Compound	Symmetry	Case	Functional	Remark	Result	lab value
AlSr₂O₃H	I4mm	Ga_Al center, substituted fraction x = 1/9	GGA-PBEsol	-	calculated widest gap near the Fermi level 3.822 eV; calculated gap between filled and empty levels 3.822 eV	-
wolframite InTaO4	P2/c	Pt substituting for Ta, 1 in 4	HSE	-	calculated widest gap near the Fermi level 2.304 eV; calculated gap between filled and empty levels 1.302 eV; net spin moment of the cell 1 μB; largest spin moment on one atom 0.350 μB	-
Cs2NbSeCl5	I4mm	-	DD-RSH-CAM	-	calculated widest gap near the Fermi level 4.088 eV; calculated gap between filled and empty levels 4.088 eV	-
SnS₂	R3̄m	-	HSE06+D3(BJ)	-	calculated widest gap near the Fermi level 2.158 eV; calculated gap between filled and empty levels 2.158 eV	SnS2 (P-3m1): band gap 2.28 eV (single crystal, 300 K, indirect, XPS and IPES)
thortveitite-type Sc₂Ge₂O₇	-	Er_Sc center, substituted fraction x = 1/6	r²SCAN	doubtful	calculated widest gap near the Fermi level 3.303 eV	-
PdMnO₄	C2/m	neutral V_O center (next to 2 Mn and 1 Pd), cell size N_atoms = 36	RS-DDH	not the ground state	calculated widest gap near the Fermi level 1.310 eV; calculated gap between filled and empty levels 1.310 eV; net spin moment of the cell 18 μB; largest spin moment on one atom 2.881 μB	-
CdSb₂O₆	P3̄1m	-	GGA-PBEsol	-	calculated widest gap near the Fermi level 1.513 eV; calculated gap between filled and empty levels 1.513 eV	band gap 3.48 eV (powder, diffuse reflectance)
columbite TiO₂	-	Pt_Ti center, substituted fraction x = 1/8	DD-RSH-CAM	-	calculated widest gap near the Fermi level 4.006 eV; calculated gap between filled and empty levels 4.006 eV	TiO2 (Pbcn): band gap 3.18 eV (powder, nanostructure, valence-loss EELS and UV-VIS diffuse reflectance)
cotunnite HfO₂	-	-	HSE	-	calculated widest gap near the Fermi level 4.910 eV; calculated gap between filled and empty levels 4.910 eV	HfO2 (phase not stated): band gap 5.68 eV
Ta₂ZnO₆	P4₂/mnm	S_O center (site 1 of 2), 2.08% S doping	HSE	-	calculated widest gap near the Fermi level 3.539 eV; calculated gap between filled and empty levels 3.539 eV	undoped Ta2ZnO6 (Pbcn): band gap 4.36 eV
HfGeO₄	P2₁2₁2	-	SCAN	-	calculated widest gap near the Fermi level 3.658 eV; calculated gap between filled and empty levels 3.658 eV	-
ferroelectric LiNbO3	R3c	-	HSEsol	-	calculated widest gap near the Fermi level 5.088 eV; calculated gap between filled and empty levels 5.088 eV	band gap 4.0 eV (trigonal)
tetragonal SrHfO3	I4/mcm	Sb substituting for Hf, 1 in 6	HSE	doubtful: the run may have ended in a false, metastable or unconverged electronic or spin state	calculated widest gap near the Fermi level 3.463 eV; net spin moment of the cell 0.000 μB; largest spin moment on one atom 0.000 μB	undoped SrHfO3 (cubic perovskite, Pm-3m): band gap 6.1 eV
GaIn₆N₇	R3̄	-	r2SCAN+D4+SOC	-	calculated widest gap near the Fermi level 0.560 eV; calculated gap between filled and empty levels 0.560 eV	-
InGa5AlP7	Imm2	Cd substituting for Ga (site 3 of 5), 1 in 10	HSE	-	calculated widest gap near the Fermi level 1.722 eV; calculated gap between filled and empty levels 0.000 eV	-
Zn₃CdO₄	I4̄2m	-	HSE	-	calculated widest gap near the Fermi level 1.885 eV; calculated gap between filled and empty levels 1.885 eV	Zn3CdO4 (alloy, P63mc): band gap 2.46 eV (film, near-band-edge luminescence)
NiBaO₃	P6₃mc	Sc_Ba center, substituted fraction x = 1/6	r2SCANh	-	calculated widest gap near the Fermi level 1.533 eV; calculated gap between filled and empty levels 0.000 eV; net spin moment of the cell 1 μB; largest spin moment on one atom 0.438 μB	-
α-PbO	P4/nmm	Lu substituting for Pb, 1 in 16	optB88-vdW	-	calculated widest gap near the Fermi level 1.403 eV; calculated gap between filled and empty levels 0.000 eV	undoped PbO (α-PbO litharge, tetragonal, P4/nmm): band gap 1.92 eV
AuKRbP	Amm2	-	DD-PBE0	-	calculated widest gap near the Fermi level 1.755 eV; calculated gap between filled and empty levels 1.755 eV	-
Bi2MoO6	P42/mnm	-	HSE	-	calculated widest gap near the Fermi level 1.653 eV; calculated gap between filled and empty levels 1.653 eV	Bi2MoO6 (Pca21): band gap 2.7 eV (direct, approximate)
orthorhombic LaGaO3	Pnma	Y substituting for La, 1 in 8	HSE	-	calculated widest gap near the Fermi level 5.449 eV; calculated gap between filled and empty levels 5.449 eV	undoped LaGaO3 (Pnma): band gap 4.4 eV
Ga₂In₅P₅As₂	Cm	neutral Ga_In center (site 3 of 5), cell size N_atoms = 42	HSE	-	calculated widest gap near the Fermi level 0.908 eV; calculated gap between filled and empty levels 0.908 eV	-
MgRbBO₃	P2₁3	neutral V_O center, cell size N_atoms = 24	HSE	-	calculated widest gap near the Fermi level 3.714 eV; calculated gap between filled and empty levels 3.714 eV	-
Tl2CO3	C2/m	neutral Tl vacancy (4-fold site), 36-atom cell	DD-r2SCANH	-	calculated widest gap near the Fermi level 3.315 eV; calculated gap between filled and empty levels 1.442 eV; net spin moment of the cell 1 μB; largest spin moment on one atom 0.289 μB	-